Computed values

We ran PBE+D3(BJ) on orthorhombic NbMo3S8 [Imm2, no. 44] (uniaxial strain ε = -0.8% along [100]) and found that its atomic volume is 17.4 A^3/atom. We ran TPSS on Sn3Ge6Si [R3m] (+1% biaxial strain in the (0001) plane, other dimensions held) and found that its computed band gap is 0.00 eV. We ran DFT (PBEsol) on tetragonal NbRu (uniaxial strain ε = +1.2% along [110]) and found that its a-axis length is 3.037 Å, its c lattice constant is 3.355 Å, its ρ_calc is 10.41 g/cm³, its average nearest-neighbor distance is 2.710 Å, its smallest first-neighbour distance of ruthenium is 2.710 Å and its first-shell Ru bond distance (max.) is 3.355 Å. Experiment gives unstrained NbRu (P4/mmm) a = 3, c = 3.38 Å (diffraction). We ran r2SCAN meta-GGA on orthorhombic Ta3CS2 [Amm2, no. 38] and found that its atomic volume is 15.6 A^3/atom. When wurtzite HgTe [P63mc] (on the lattice of CdTe) is calculated with DFT (PBEsol), the lowest q = 0 optical phonon frequency ν_opt (minus sign if imaginary) is 16.99 cm^-1. When CoAgCu2Al6 [P3m1] is calculated with SevenNet-l3i5 (machine-learned potential), the lowest q = 0 optical phonon frequency ν_opt (minus sign if imaginary) is 66.79 cm^-1. We ran DFT (PBE) on tetragonal TiTaPtZn [P4mm, no. 99] and found that its mean density of states in a window of roughly ±0.2 eV centred on E_F is 0.968 states/eV per atom and its mean carrier speed at the Fermi energy is 3.529 10⁵ m/s. When ZrPbSi2Ge4 [Pm] is calculated with DFT (PBE), the heat of formation is 0.07 eV per atom. When cubic V6PtPd [Pm-3, no. 200] is calculated with MACE-MPA-0 (machine-learned potential), the heat of formation is -0.28 eV per atom. When rhombohedral Li7Ag2N3 [R-3m, no. 166] ([1-100]–[0001] shear strain: +5.4%) is calculated with DFT (PBEsol), the computed band gap is 0.51 eV. We ran DFT (PBEsol) on monoclinic Zn4S3O [Cm, no. 8] (-2.4% equibiaxial strain in (010)) and found that its a-axis length is 13.14 Å, its cell parameter along the b axis is 3.755 Å, its c lattice constant is 6.140 Å, its ρ_calc is 4.628 g/cm³, its average nearest-neighbor distance is 2.136 Å and its smallest first-neighbour distance of oxygen is 1.984 Å. We ran DFT (PBEsol) on rhombohedral Sc5AlN6 [R32, no. 155] and found that its transverse elastic wave velocity in the polycrystal is 4.440 km/s and its Debye temperature derived from elastic moduli is 635.1 K. We ran r2SCAN meta-GGA on ZrTaGe2 [Pmmm] (on the lattice of ZrTaSi2) and found that its mean density of states in a window of roughly ±0.2 eV centred on E_F is 0.464 states/eV per atom. We ran DFT (PBEsol) on rhombohedral MnCo3 [R-3m, no. 166] (-1% equibiaxial strain in (0001)) and found that its mean density of states in a window of roughly ±0.2 eV centred on E_F is 1.289 states/eV per atom, its mean carrier speed at the Fermi energy is 2.619 10⁵ m/s, its spin polarization near E_F is -37.31 %, its maximum local spin moment is 2.588 μB, its ΔE vs. the undeformed cell is 3.559 meV/atom and its half-trace of the in-plane stress tensor (compression negative) is -4.758 GPa. Measurements on unstrained Co0.75Mn0.25 (alloy, Fm-3m) find an ordered moment of 0.6 μB (for Co, average moment). We ran GFN1-xTB (tight binding) on CuPt-ordered GaAlAs2 [R3m] (+3.6% biaxial strain in the (0001) plane) and found that its atomic volume is 24.0 A^3/atom. When a sheet of MoTe2 (-0.5% biaxial strain in its plane) is calculated with r2SCAN meta-GGA, the ΔE vs. the undeformed cell is 0.790 meV/atom and the mean normal membrane stress (tension positive) is -0.552 N/m.